Simulation summary

With GGA-PBEsol, we obtain for SnGe2N4 (P21/m, No. 11) a bulk modulus of 160 GPa.
With DFT-LDA, we obtain for the (110) surface of Fe2PtPd (Pmmm) (8.7 Å film) a net moment of 1.64 μB/atom.
Calculations on YSc4N5 (C2/m, No. 12) with GGA-PBEsol yield an energy of formation of -2.01 eV/atom.
With GGA-PBEsol, we obtain for zinc tin nitride(11-20) (R3m, No. 160) (d_slab = 6.8 Å) an ionization energy of 5.11 eV.
Calculations on ordered TiSi0.5Ge0.5(010) (C2/m, No. 12) (d_slab = 7.3 Å) with GGA-PBE yield a theoretical band gap of 0.00 eV.
Calculations on neutral N_i in MnCoNi6 (P4/mmm, No. 123) (32-atom supercell, elemental reference states) with MACE-MPA-0 (machine-learned potential) yield a defect formation energy of 0.38 eV.
With GGA-PBEsol, we obtain for ordered Sb2Te2.5Se0.5(010) (Cm, No. 8) (d_slab = 8.5 Å) a surface energy of 0.37 J/m2.
With MACE-MPA-0 (machine-learned potential), we obtain for TiNbRu2 (P4/mmm, No. 123) (remark: without LO-TO splitting) a top optical phonon of 279 cm-1.
With GGA-PBEsol, we obtain for KLaTi2O6 (Amm2, No. 38) a lattice constant a of 7.813 Å, a lattice constant b of 5.501 Å and a lattice constant c of 5.501 Å.
Calculations on ordered In0.5Ga0.5As0.5Sb0.5 (Cm, No. 8) with GGA-PBEsol yield a mean distance from As to its 4 nearest neighbours of 2.592 Å.
Calculations on ordered Si0.5Sn0.5(11-20) (P3m1, No. 156) (hydrogen-terminated film, 8.5 Å thick) with DFT-LDA yield a theoretical smallest direct gap of 1.074 eV.
With r²SCAN+D3(BJ), we obtain for a freestanding sheet of ordered InSe0.5S0.5 (Pm, No. 6) (2L) a mean distance to the nearest neighbour of 2.555 Å, a height between the outermost atoms of 13.75 Å and a mean spacing of the layers of 8.338 Å.
Calculations on YScTaNbO8 (P2, No. 3) with MACE-MPA-0 (machine-learned potential) yield a shear modulus (Hill average) of 46.82 GPa, a Young's modulus (Hill average) of 126.0 GPa, a highest zone-centre vibration of the computed cell of 783.0 cm⁻¹, an energy of mixing from YScTa2O8 and YScNb2O8 in the P2 structure of 0.231 meV/atom, a Poisson's ratio (Hill average) of 0.345 and a longitudinal speed of sound in a polycrystal of 5.808 km/s.
With GGA-PBEsol, we obtain for the (110) surface of CoCuAl2 (P4/mmm) (4.0 Å film) a surface energy of 1.84 J/m2.
With GGA-PBEsol, we obtain for ordered YSc0.5Ga0.5N2(010) (Cm, No. 8) (d_slab = 6.5 Å) a surface energy of 1.57 J/m2.
Calculations on ordered TiGe0.5Si1.5(100) (C2, No. 5) (d_slab = 6.3 Å) with DFT-LDA yield a density of states within about 0.2 eV of the Fermi level of 0.670 states/eV per atom.
With r²SCAN+rVV10, we obtain for As_C (site 5 of 5) in Sn6C5Ge (P3m1, No. 156) (1 out of 15) a density of states within about 0.4 eV of the Fermi level of 0.209 states/eV per atom.
With r²SCAN, we obtain for NaAgO(110) (F-43m, No. 216) (d_slab = 8.1 Å) a theoretical smallest direct gap of 0.288 eV.
With DFT-LDA, we obtain for Bi_Mg in ordered Mg0.25Zn0.75O (Amm2, No. 38) (1 out of 4) a theoretical widest gap near the Fermi level of 1.524 eV and a theoretical gap between filled and empty levels of 0.000 eV. In the lab, Mg0.25Zn0.75O (alloy, P63mc) shows a band gap of 3.83 eV (film, optical absorption).
With GGA-PBE, we obtain for ordered Mg0.5Zn0.5O(10-10) (R-3m, No. 166) (d_slab = 4.4 Å) an electron affinity of 3.22 eV.
With r²SCAN, we obtain for the (11-20) surface of wurtzite SiGe (P63mc) (3.9 Å film, hydrogen-capped) an ionization energy of 5.71 eV.
Calculations on neutral Sn_i in SnSSe (Imma, No. 74) (24-atom supercell, elemental reference states) with PET-OMat-S (machine-learned potential) yield a defect formation energy of 0.21 eV.
Calculations on IrNiSi2(010) (Pmc21, No. 26) (d_slab = 17.9 Å) with GGA-PBE yield a surface energy of 2.59 J/m2.
With PET-OMAD-S (machine-learned potential), we obtain for neutral S_i in ordered W0.5Mo0.5SSe (P-6m2, No. 187) (24-atom supercell, elemental reference states) (remark: doubtful: it includes the strain energy of another functional's geometry) a defect formation energy of 2.87 eV.